Task: estimate the r2SCAN+D3 result for tetradymite-type Bi2TeSe2.
Answer: net magnetic moment 0.00 μB per atom

Q: What does r2SCAN meta-GGA give for rhombohedral CsPbF3 (cesium lead trifluoride) [No. 161]?
A: The volume is 22.1 Å³ per atom.
When it is measured, the volume is 21.84 Å³/atom (diffraction).

Q: What does r2SCAN meta-GGA give for tetragonal PtThTe [No. 139]?
A: The volume is 26.4 Å³ per atom.

Q: What does r2SCAN+rVV10 give for monoclinic AgBi5Te8 [No. 12]?
A: The density is 7.62 g/cm³, the energy above competing phases is 31 meV/atom and the cohesive energy is 2.78 eV/atom.

Q: What does r2SCAN+rVV10 give for triclinic Sc2Ta4O2Se11 [No. 2]?
A: The density is 6.46 g/cm³ and the cohesive energy is 5.49 eV/atom.

Q: What does DD-r2SCANH with spin-orbit coupling give for rhombohedral Lu2CI2 [No. 166]?
A: The computed band gap is 1.06 eV.

Q: What does r2SCAN meta-GGA give for tetragonal WGeSi [No. 107]?
A: The density is 11.07 g/cm³, the energy above competing phases is 92 meV/atom, the cohesive energy is 5.57 eV/atom and the states at Fermi level is 0.08 per eV per atom.

Task: estimate the r2SCAN meta-GGA result for CaGeI4 [P21/m].
Answer: hole mass in the heaviest direction 8.64 mₑ, density-of-states mass of the holes 5.56 mₑ, holes' distance to the next band at their edge 0.24 eV, holes' least distance to the next band, among the states near their edge 0.03 eV, ratio of the heaviest to the lightest electron mass within the layers 161.3 and electron mass in the lightest direction within the layers 0.26 mₑ

Task: estimate the r2SCAN+rVV10 result for monoclinic TiReO5(CN) [No. 8].
Answer: net magnetic moment 0.00 μB per atom

Q: What does r2SCAN+rVV10 give for rhombohedral Ba2Pt [No. 166]?
A: The computed band gap is 0.00 eV.

Task: estimate the HSE06 hybrid DFT result for demicheleite-(Br) (BiSBr) [Pnma].
Answer: computed band gap 2.70 eV
Experiment gives it an optical gap of 1.96 eV (optical absorption).

Task: estimate the r2SCAN meta-GGA result for cubic ordered YIn0.5Al0.5 [No. 225].
Answer: formation energy -0.50 eV per atom